DFT (LDA) gives V₂AlO₄ (#227) a volume of 9.3 Å³ per atom. Experiment gives it a volume of 9.82 Å³/atom (diffraction).
DFT (r2SCAN) predicts that Na₂CuNiF₆ (#99) has a net magnetic moment of 0.00 μB per atom.
WC gives LiBe₂Ge₂ (#129) (remark: doubtful: it includes the strain energy of another functional's geometry) a formation energy of 0.00 eV per atom.
SCAN predicts that a freestanding sheet of ordered Sn₀.₅Ge₀.₅HfO₃ (in-plane strain: +0.5%, biaxial) has a mean electron effective mass of 1.16 electron masses.
DFT (PBEsol) gives YBi2O4Cl (P4/mmm) (+2.25% biaxial strain in the (110) plane) a lattice constant a of 3.874 Å, a lattice constant c of 9.028 Å, a density of 7.433 g/cm³, a mean distance to the nearest neighbour of 2.396 Å, a shortest distance from Cl to its first shell of neighbours of 3.371 Å and a longest distance from Cl to its first shell of neighbours of 3.874 Å. As measured, unstrained YBi2O4Cl (P4/mmm) has a = 3.85, c = 8.884 Å (synchrotron powder XRD).
DFT (PBEsol) predicts that Ag₃Cu₃Sn₂ (#166) has a density of states within about 0.2 eV of the Fermi level of 0.247 states/eV per atom.
HSE06@PBE predicts that a freestanding sheet of BiSb₅Se₉ has an ionization potential of 5.66 eV.
DFT (r2SCAN) predicts that Cu2InGaO4 (P-3m1) has a lowest optical phonon at the zone centre (negative if imaginary) of 44.24 cm⁻¹.
MEAM (force field) gives Co₄Cu (#8) a shear modulus (Hill average) of 79.41 GPa, a Young's modulus (Hill average) of 209.6 GPa, a Poisson's ratio (Hill average) of 0.320, a longitudinal speed of sound in a polycrystal of 5.843 km/s, a transverse speed of sound in a polycrystal of 3.007 km/s and an elastic Debye temperature of 446.5 K.
DFT (LDA) predicts that rocksalt VN (#225) (lattice fixed to that of VO) has a calculated band gap of 0.00 eV. As measured, unstrained VN (NaCl type, Fm-3m) has a band gap of 0 eV (a metal, no gap).
DFT (PBEsol) gives MnIr₂Au (#25) (remark: not the ground state) a density of states within about 0.2 eV of the Fermi level of 0.971 states/eV per atom, a mean Fermi velocity of 2.695 10⁵ m/s, a spin polarisation near the Fermi level of 1.38 % and a largest spin moment on one atom of 3.334 μB.
SevenNet-0 (machine-learned potential) gives TiO₂ (#181) ((0001) biaxial strain, ε = -2%) a volume of 19.9 Å³ per atom. In the lab, unstrained TiO2 (P42/mnm) shows a volume of 10.39 Å³/atom (300 K, diffraction).